Simulation summary

Formula & Space group & System & Functional & Remark & Result & lab value \\
\hline
AuSnBi & F-43m & - & PET-OMat-S (machine-learned potential) & without LO-TO splitting & maximum zone-center phonon frequency (no LO-TO splitting) 91 1/cm & - \\
CuAlCl4 & I-4 & - & MS2 & - & calculated smallest valence-to-conduction band gap at the same k-point 3.019 eV & CuAlCl4 (P-42c): optical gap = 4.3 eV (powder, diffuse reflectance edge) \\
rhombohedral ordered Hg0.25Mg0.75S & R3m & - & r2SCAN & - & formation energy per atom -1.30 eV atom⁻¹ & - \\
tetragonal GeMo & P4/nmm & - & rSCAN & - & calculated band gap 0.00 eV & - \\
orthorhombic CHf2N3Ti2 & Pmmm & fixed Hf2Zr2CN3 cell & OFR2 & - & calculated band gap 0.00 eV & - \\
rhombohedral LiSSeY & R3m & - & HSE06 & - & atomic volume 21.6 Å³ per atom & - \\
Co3NiRu4 & Im-3m & - & HSEsol & doubtful & atomic volume 12.8 Å³ per atom & - \\
tetragonal IrNi & P4/mmm & - & r2SCAN & - & electron-phonon resistivity at 300 K 7.9 uOhm cm & - \\
InGa3P2As2 & P3m1 & - & r²SCAN+D4 & - & atomic volume 22.6 Å³ per atom & - \\
monoclinic Ca5O6V & C2/m & -1% axial strain in the [010] direction & HSE06 & not the ground state & largest local spin magnetic moment μ_spin 2.464 μ_B; energy relative to the unstrained structure 0.829 meV/atom; uniaxial stress σ (positive in tension) -2.042 GPa & - \\
monoclinic Ge2S2Te & Cc & - & PET-MAD-S 1.6 (machine-learned potential) & - & formation energy per atom -0.17 eV atom⁻¹ & - \\
AuMg3Zn2 & Amm2 & - & LDA & - & atomic volume 16.2 Å³ per atom & - \\
monoclinic LiNb2O8Ta & Cm & - & r²SCAN+D3(BJ)-ATM & doubtful: it includes the strain energy of another functional's geometry & formation energy per atom -2.85 eV atom⁻¹ & - \\
monoclinic I4KRb2Tl & P2/m & -2.4% axial strain in the [100] direction & rVV10 & - & calculated band gap 3.19 eV & - \\
rhombohedral BeCo3Ta2 & R-3m & - & PBEsol & - & bulk modulus B0 250 GPa & - \\
Pd3Ag2Sn & P2/m & - & r2SCAN & - & atomic volume 16.5 Å³ per atom & - \\
orthorhombic Cs2S2Te & Cmc2_1 & - & PBEsol & doubtful & εs 10.4 & - \\
TaNb3AsBi3 & Pmm2 & -1.2% uniaxial strain along [010] & PBEsol & - & density of states within about 0.2 eV of the Fermi energy 0.276 states/eV per atom; energy relative to the unstrained structure 0.912 meV/atom; uniaxial stress σ (positive in tension) -1.173 GPa & - \\
orthorhombic AlCo3Mn2 & Cmmm & +2.25% biaxial (100) strain at constant perpendicular cell length & MACE-MPA-0 (machine-learned potential) & - & lowest q = 0 optical phonon frequency ν_opt (minus sign if imaginary) 128.9 1/cm & - \\
tetragonal Ag2GePtSr & I4mm & - & r²SCAN+SOC & - & formation energy per atom -0.39 eV atom⁻¹ & - \\
trigonal N6TiVZr4 & P3m1 & - & PBEsol & - & bulk modulus B0 278 GPa & - \\
tetragonal F2FeO2Sr2 & I4/mmm & -1.2% axial strain in the [110] direction & TM & - & net magnetization 0.50 Bohr magnetons per atom & - \\
orthorhombic BrCl3GeNa2 & Amm2 & - & HSE06 & - & average distance between Cl and its 4 nearest neighbours 2.788 Å & - \\
tetragonal GeO4Pb3 & I4mm & - & MACE-MPA-0 (machine-learned potential) & - & lowest q = 0 optical phonon frequency ν_opt (minus sign if imaginary) 48.59 1/cm & - \\
rhombohedral TaTe2 & R3m & - & rVV10 & - & atomic volume 28.1 Å³ per atom & TaTe2 (C2/m): volume = 26.32 Å³/atom (diffraction) \\
tetragonal AgNa2O4P & I-42m & - & r2SCAN & - & directional harmonic mean hole mass ⟨1/mh*⟩⁻¹ 1.703 m₀ & - \\
BaCu2GaS4 & I-42m & - & optB86b-vdW & - & density of states within about 0.2 eV of the Fermi energy 0.484 states/eV per atom & - \\
hexagonal AsTi2 & P-62m & - & PET-MAD-S 1.6 (machine-learned potential) & - & atomic volume 16.0 Å³ per atom & - \\
Ga2AlPAs2 & P3m1 & +1.5% biaxial strain in the (0001) plane, other dimensions held & evGW0@r²SCAN & - & calculated smallest valence-to-conduction band gap at the same k-point 2.005 eV & - \\
famatinite-type AsCu3Se4 & - & +1.6% axial strain in the [001] direction & LDA & - & atomic volume 20.8 Å³ per atom & - \\
SrScAgSe3 & Cmcm & - & evGW@r²SCAN & - & calculated smallest valence-to-conduction band gap at the same k-point 2.881 eV & - \\
Mg2Hf4CN & P-3m1 & - & HSE06 & - & atomic volume 17.8 Å³ per atom & - \\